Simulation summary

Formula; Symmetry; System; Method; Remark; Result; measured
C2H6Br5SeTa; #36; at 1 GPa; r2SCAN+rVV10+SOC; -; calculated lowest direct band-gap energy E_dir 2.034 eV; -
CaSnBi2O8; #35; -; DFT-PBEsol; -; volume 13.7 A^3/atom; -
SNF; P-421c; -; r2SCAN+D3(BJ); -; "crystallographic density D_x 2.566 g/cm^3; mean NN distance 1.575 Å; minimum first-shell distance around N 1.540 Å"; density 2.326 g/cm³
BaSrNb4O12; P2/m; -1.2% biaxial strain in the (100) plane; DFT-PBEsol; -; "energy difference ΔE with respect to the unstrained lattice 2.162 meV per atom; average in-plane stress (tensile positive) -2.040 GPa"; -
Nb5Se2; #139; -; optPBE-vdW; -; E_f -0.44 eV/atom; -
Hf4ZrN4; I4/m; -; HISS; -; calculated bandgap energy 0.00 eV; -
SnGeO3; #63; -; DFT-HSE06; doubtful; calculated lowest direct band-gap energy E_dir 1.120 eV; -
TaCo5Al4; P4/mmm; -; MACE-MPA-0 (machine-learned potential); -; E_f -0.52 eV/atom; -
CaGe2O5; P-1; -0.75% biaxial strain in the (001) plane; DFT-HSE06; -; volume 11.3 A^3/atom; unstrained CaGe2O5 (P-1): volume 11.35 Å³/atom (diffraction)
RbCuF6; #166; -; DFT-PBEsol; -; electron band mass 2.99 mₑ; -
hexagonal Li3Sb; #194; -; DFT-PBEsol; -; "softest optical mode frequency at q = 0 (negative if unstable) 54.10 1/cm; ⟨ε_∞⟩ 8.318; long-wavelength refractive index n_∞ averaged over polarisation directions 2.884"; -
NiCl2; #14; on the lattice of PdCl2; rVV10; -; "Hill shear modulus 9.81 GPa; Young's modulus E in the Hill approximation 24.00 GPa; ν_VRH 0.224"; -
C20H28O4; #2; -; r2SCAN+D3(BJ); -; E_f -0.20 eV/atom; -
CTl4Cl6O; R3m; -; GLLB-SC; doubtful; electron band mass 1.21 mₑ; -
α-TeO2; #92; +1% biaxial strain in the (001) plane; DFT-r2SCAN; -; electron band mass 0.98 mₑ; -
Fe3As2O8; #2; -; DFT-HSE06; -; calculated bandgap energy 2.36 eV; -
Na2SnS2Te; #44; -; DFT-r2SCAN; doubtful; directional harmonic mean hole mass ⟨1/m_h*⟩⁻¹ 0.831 mₑ; -
Pb2SnSSe2; #164; -; mBEEF; -; E_f -0.46 eV/atom; -
HfSn5N8; #166; -; PET-OMat-S (machine-learned potential); without LO-TO splitting; ω_max(Γ) 713 1/cm; -
La4Zn4Mg3In; Pm; on the lattice of La4Zn4Al3In; DFT-HSE06; -; electronic density of states near the Fermi level (within about 0.4 eV) 0.611 states/eV per atom; -
C16H2Br2F10N4; #2; at 4 GPa; r2SCAN+D4; -; volume 10.3 A^3/atom; C16H2Br2F10N4 (P-1) at ambient pressure: volume 12.45 Å³/atom (100 K, diffraction)
Sn2Si4C5Ge; #25; at 15 GPa; HISS; -; volume 12.3 A^3/atom; -
Rb4MoS4; #215; -; DFT-PBEsol; doubtful: the gap is so narrow that the bands may be inverted; directional harmonic mean hole mass ⟨1/m_h*⟩⁻¹ 1.974 mₑ; -
TaCo; Pmma; -; SCAN+rVV10; -; electronic density of states near the Fermi level (within about 0.4 eV) 0.876 states/eV per atom; -